DFT results

formula, space group, system, theory, result, observed
NaNCO, R3m, at 4 GPa, PET-OMat-S (machine-learned potential), volume 13.1 Å³/atom, NaNCO (R3m) at ambient pressure: volume 13.93 Å³/atom (diffraction)
In3N2P, P3m1, -, DFT-r2SCAN, calculated Eg 0.00 eV, -